DFT results

Pb₃S₂Se in I4/mmm
functional: MACE-MPA-0 (machine-learned potential)
heat of formation: -0.6 eV per atom

Ge₅N₈Si in Pm, Bi atom occupying a Ge lattice site (site 5 of 5), 1/10 substitution
functional: GGA-PBEsol
lattice parameter a: 8.063 angstrom
lattice parameter b: 3.103 angstrom
lattice parameter c: 8.112 angstrom
mean dopant–neighbour distance over the 4 closest atoms: 2.136 angstrom
change in average atomic volume: 4.759 %

Al₄CuNiPt₂ in C2, Ga atom occupying a Pt lattice site (next to 8 Al, 2 Cu, 1 Ni and 3 Pt), 1/8 substitution
functional: GGA-PBE
DOS within ~0.4 eV of EF: 0.298 states/eV per atom

gallium(II) sulfide in R3̄m, 2D sheet, 1-layer-thick film
functional: r²SCAN+D3(BJ)
remark: doubtful: it includes the strain energy of another functional's geometry
heat of formation: -0.8 eV per atom

Al₂AsInLu₂ in Amm2, (010) facet, t_film = 8.4 Å
functional: GGA-PBE
average nearest-neighbour interatomic distance: 2.767 angstrom
slab thickness d between the centres of the outermost atoms: 7.541 angstrom
closest atom–atom distance: 2.620 angstrom

YLiSi in P-62m, (10-10) surface, 18.0 Å film
functional: GGA-PBEsol
surface energy: 1.5 J m-2

InAl3AsP3 in Cm
functional: PET-OMAD-S (machine-learned potential)
highest Gamma-point phonon wavenumber of the calculated cell: 431.2 cm^-1
energy of mixing ΔE_mix (reference states: InAl₃P₄ and InAl₃As₄, both in space group I4̄2m): 2.014 meV atom⁻¹

CaF2 in Fm-3m, S substituting for F, 1 in 32
functional: r²SCAN
energy of substitution: 7.6 eV

Al₄InP₃Sb₂ in Cm
functional: r²SCAN
density ρ: 3.740 g/cm3
average nearest-neighbour interatomic distance: 2.445 angstrom
lattice parameter a: 13.69 angstrom
lattice parameter b: 4.124 angstrom
lattice parameter c: 10.11 angstrom
angle between the a and c axes of the conventional cell: 119.6 deg

orthorhombic silicon diselenide in Ibam
functional: r²SCAN+D3(BJ)
lattice parameter a: 5.941 angstrom
lattice parameter c: 5.839 angstrom
experimental value: a = 6.003 Å (quoted from Pearson's Handbook, on the paper's own axes)

PdSb2 in Pa-3
functional: PET-OMat-S (machine-learned potential)
volume per atom: 24 Å³ per atom
experimental value: volume = 22.45 Å³/atom (diffraction)

Mg₇O₈Zn in Cmmm, neutral Mg vacancy defect (site 1 of 3), supercell size: 32 atoms
functional: LDA
remark: doubtful: the moment doesn't fit the electron count, so bands are partly filled on this k-mesh
cell spin magnetic moment: 1.532 μ_B
maximum site-projected spin moment: 0.149 μ_B

Co₃Mn in Pm3̄m, (111) facet, t_film = 3.9 Å
functional: PET-OMat-S (machine-learned potential)
surface energy: 2.2 J m-2

Mg2CdO3 in Immm
functional: GGA-PBE
remark: doubtful: it includes the strain energy of another functional's geometry
heat of formation: -2.0 eV per atom

Ru₂TaTi in Fm3̄m
functional: GGA-PBE
heat of formation: -0.5 eV per atom

Pt3Se5S in R3, sheet, 1 layer
functional: PBE+D3(BJ)
average nearest-neighbour interatomic distance: 2.468 angstrom
vertical distance between the top and bottom atoms: 2.681 angstrom
lattice parameter a: 6.364 angstrom